Simulation summary

Crystal	Space group	System	Theory	Atomic volume [Å^3/atom]	experiment
CCl₃F₃Si	C2/m	-	PET-MAD-S 1.6+D3(BJ) (machine-learned potential)	20.5	volume 21.24 Å³/atom (diffraction)
OsGe	P2₁3	-	r²SCAN	14.8	-
C₄H₅N₃Se	P1̄	-	rev-vdW-DF2	11.1	-
CsInMo₂O₈	P3̄m1	+1.2% uniaxial strain along [11-20]	HSE06	20.8	-
TiReSe4	P-3m1	-	rev-vdW-DF2	21.3	-
Co3Pd5	P4/mmm	-	PET-OMat-S (machine-learned potential)	13.8	-
Lu2Zn3Si	Fmmm	-	r²SCAN	18.2	-
HfAgZn₂	Fm3̄m	-	PBEsol+SOC	16.0	-